Simulation summary

rhombohedral Al₁₀MgO₁₆ in R3m, rhombohedral / r²SCAN / bulk modulus 208 GPa
orthorhombic Ni₄Pa₃Si₄ in Immm, orthorhombic / r²SCAN / bulk modulus 166 GPa
triclinic BaV₂P₄O₁₄ in P1̄, triclinic / r2SCAN+U / bulk modulus 56 GPa
triclinic Zn₄Cr₃SbP₈O₂₈ in P1, triclinic / r2SCAN+U / bulk modulus 77 GPa
layered lithium chromium oxide in R3̄m, rhombohedral / r2SCAN+U / bulk modulus 139 GPa [lab value: bulk modulus 161 GPa (powder, 300 K, synchrotron X-ray diffraction in a diamond anvil cell with neon)]
tetragonal MnCa₂F₆ in I4/mmm, tetragonal / r2SCAN+U / bulk modulus 97 GPa
Sc4ZnAl3 in R-3m / r²SCAN / bulk modulus 82 GPa
orthorhombic AlZn₃Zr₂ in Pmm2, orthorhombic / r²SCAN / bulk modulus 116 GPa
TmCl2F in Immm / r2SCAN+rVV10 / bulk modulus 30 GPa
monoclinic Au₂Ag₂Pd in C2/m, monoclinic / r²SCAN / bulk modulus 138 GPa
TaMoC in C2/m / LDA / bulk modulus 287 GPa
orthorhombic Ru₅MnSc₆ in Immm, orthorhombic / r²SCAN / bulk modulus 135 GPa
cubic Rh₂CuSe₄ in Fd3̄m, cubic / r2SCAN+rVV10 / bulk modulus 106 GPa
orthorhombic Pr₄SbSe₃ in Cmmm, orthorhombic / r2SCAN+rVV10 / bulk modulus 74 GPa
orthorhombic Al₂GaPr₂Ge in Pmm2, orthorhombic / r2SCAN+rVV10 / bulk modulus 76 GPa
rhombohedral Rh₃Pr₂Si in R3̄m, rhombohedral / r²SCAN / bulk modulus 142 GPa
orthorhombic RuNi₃₁Mo₁₆ in Fmm2, orthorhombic / r²SCAN / bulk modulus 258 GPa
tetragonal MgCN₂ (magnesium cyanamide) in I4̄2d, tetragonal / r2SCAN+rVV10 / bulk modulus 60 GPa
orthorhombic Ga₂Sc₅Sb in Cmcm, orthorhombic / r2SCAN+rVV10 / bulk modulus 80 GPa
rocksalt scandium bismuthide / r2SCAN+rVV10 / bulk modulus 66 GPa
cubic Ru (ruthenium) in Fm3̄m, cubic / r²SCAN / bulk modulus 334 GPa [lab value: Ru (hcp, P63/mmc): bulk modulus 320.8 GPa]
tetragonal Ni₄Zr₂HfSb₄ in P4̄2m, tetragonal / r²SCAN / bulk modulus 118 GPa
rhombohedral ordered LaTe₀.₇₅S₀.₂₅ in R3̄m, rhombohedral / r2SCAN+rVV10 / bulk modulus 65 GPa
ScTe in Fm-3m / r²SCAN / bulk modulus 68 GPa